{"formula": "Ca₂Ag₃Au₃Ga₄", "sg": "Imm2, No. 44", "xc": "PET-MAD-S 1.6 (machine-learned potential)", "Hill shear modulus [GPa]": 32.65, "VRH-averaged elastic modulus E [GPa]": 86.10, "Γ-point frequency of the computational cell's topmost phonon branch [1/cm]": 223.3, "mixing energy relative to CaAg₃Ga₂ and CaAu₃Ga₂ in the Cmmm structure [meV atom⁻¹]": -21.03, "ν_VRH": 0.318, "aggregate compressional wave velocity V_P [km/s]": 3.679}
{"formula": "Hf₂ZnN", "sg": "P6₃/mmc, No. 194", "xc": "r2SCAN meta-GGA", "remark": "without LO-TO splitting", "top zone-centre optical mode [1/cm]": 542}
{"formula": "ZrPtZn₂", "sg": "F-43m, No. 216", "xc": "HSE06 hybrid DFT", "density of states N(E) averaged over approximately E_F ± 0.2 eV [states/eV per atom]": 0.304, "avg. Fermi velocity v_F [10⁵ m/s]": 4.273}
{"formula": "InBPSb", "sg": "R3m, No. 160", "xc": "MACE-MPA-0 (machine-learned potential)", "elastic stiffness coefficient c44 [GPa]": 2.71, "ν_VRH": 0.383}
{"formula": "rutile SnO₂", "sg": "P4₂/mnm, No. 136", "case": "biaxially strained by -0.75% in the (100) plane", "xc": "r2SCAN meta-GGA", "lowest zone-centre optic mode frequency (negative when imaginary) [1/cm]": 115.9}
{"formula": "Al₄PAsSb₂", "sg": "R3m, No. 160", "xc": "HSE06 hybrid DFT", "cell volume per atom [A^3/atom]": 25}
{"formula": "Ga₃BN₃P", "sg": "P3m1, No. 156", "xc": "DFT-LDA", "formation energy from the elements [eV per atom]": -0.7}
{"formula": "Li₃VSe₄", "sg": "P-43m, No. 215", "xc": "r2SCAN meta-GGA", "orientation-averaged phonon thermal conductivity at 300 K [W/(m·K)]": 1.144, "isotopically pure lattice thermal conductivity κ_pure at 300 K, averaged over x, y and z [W/(m·K)]": 1.158}
{"formula": "HfTi₂Ru", "sg": "P4/mmm, No. 123", "xc": "HSE06 hybrid DFT", "calculated bandgap [eV]": 0.0}
{"formula": "GaAl₃PAs₃", "sg": "Amm2, No. 38", "xc": "GFN1-xTB (tight binding)", "cell volume per atom [A^3/atom]": 22}
{"formula": "K₂SrSiO₄", "sg": "I-42m, No. 121", "xc": "DFT (PBEsol)", "calculated lowest direct band-gap energy E_dir [eV]": 3.581}
{"formula": "InGa2AlSb4", "sg": "P-42m", "case": "-1% biaxial strain in the (001) plane", "xc": "optB88-vdW", "cell volume per atom [A^3/atom]": 32}
{"formula": "Y₂RuCo₃", "sg": "R-3m, No. 166", "xc": "MACE-MPA-0 (machine-learned potential)", "bulk modulus B_0 [GPa]": 112}
{"formula": "L21 Co₂MnGa", "case": "biaxially strained by +2% in the (111) plane", "xc": "r2SCAN meta-GGA", "cell volume per atom [A^3/atom]": 12}
{"formula": "TiMnRhSi", "sg": "F-43m, No. 216", "xc": "HSEsol", "cell volume per atom [A^3/atom]": 12}
{"formula": "Cd₃Be₂Se₂Te₃", "sg": "R3m, No. 160", "xc": "r2SCAN meta-GGA", "calculated bandgap [eV]": 0.9}
{"formula": "HInSe₂", "sg": "R3m, No. 160", "xc": "r2SCAN meta-GGA", "calculated lowest direct band-gap energy E_dir [eV]": 1.641}
{"formula": "In₄NAs₃", "sg": "R3m, No. 160", "xc": "DFT (PBEsol)", "cell volume per atom [A^3/atom]": 25}
{"formula": "B1 CdO", "case": "biaxially strained by +0.8% in the (001) plane", "xc": "TM", "cell volume per atom [A^3/atom]": 13, "experiment": "unstrained CdO (Fm-3m): volume = 12.95 Å³/atom (diffraction)"}
{"formula": "Hf₆O", "sg": "P-31m, No. 162", "xc": "HSE06 hybrid DFT", "cell volume per atom [A^3/atom]": 20}
{"formula": "NaAlPH", "sg": "P6₃mc, No. 186", "case": "under an applied pressure of 2.5 GPa", "xc": "r2SCAN meta-GGA", "lowest zone-centre optic mode frequency (negative when imaginary) [1/cm]": 94.31, "mean clamped-ion dielectric constant": 5.335, "orientationally averaged refractive index in the long-wavelength limit": 2.310, "n_e − n_o": -0.351}
{"formula": "4H-ZnS", "case": "under uniaxial strain of -1% in the [11-20] direction", "xc": "HSE12", "calculated lowest direct band-gap energy E_dir [eV]": 3.769, "experiment": "unstrained ZnS (4H, P63mc): band gap = 3.85 eV"}
{"formula": "wurtzite-derived Zn₃MoN₄", "case": "-3% (001) biaxial strain, out-of-plane dimension fixed", "xc": "r2SCAN meta-GGA", "remark": "without LO-TO splitting", "top zone-centre optical mode [1/cm]": 882}
{"formula": "ScPS₂", "sg": "Cm, No. 8", "xc": "r²SCANh", "calculated lowest direct band-gap energy E_dir [eV]": 1.807}
{"formula": "Cu2GaAlO4", "sg": "Pnnm", "xc": "r2SCAN meta-GGA", "CBM effective mass [m0]": 0.58}
{"formula": "SrMg2InGa", "sg": "Fmm2", "xc": "r2SCAN meta-GGA", "density of states N(E) averaged over approximately E_F ± 0.4 eV [states/eV per atom]": 0.467, "Γ-point frequency of the computational cell's topmost phonon branch [1/cm]": 244.8}
{"formula": "C38-type MnGeAl", "xc": "HSE12", "remark": "without LO-TO splitting", "top zone-centre optical mode [1/cm]": 372}
{"formula": "Mg₃BN₃", "sg": "P4/mmm, No. 123", "xc": "RPA@r²SCAN", "formation energy from the elements [eV per atom]": -1.0}
{"formula": "ZrGaAl2", "sg": "I4/mmm", "xc": "r2SCAN meta-GGA", "density of states N(E) averaged over approximately E_F ± 0.2 eV [states/eV per atom]": 0.287, "avg. Fermi velocity v_F [10⁵ m/s]": 7.270}
{"formula": "PdNi₂Sn₄", "sg": "R-3m, No. 166", "xc": "r2SCAN meta-GGA", "remark": "without LO-TO splitting", "top zone-centre optical mode [1/cm]": 213}
{"formula": "Pb₃Sn₃S₂Se₄", "sg": "P-3m1, No. 164", "case": "under uniaxial strain of +0.75% in the [1-100] direction", "xc": "LAK", "calculated bandgap [eV]": 0.3}
{"formula": "CuNiCrS₄", "sg": "I222, No. 23", "xc": "HSE06 hybrid DFT", "remark": "doubtful: it includes the strain energy of another functional's geometry", "mixing energy relative to Cu₂CrS₄ and Ni₂CrS₄ in the I-42m structure [meV atom⁻¹]": 10.22}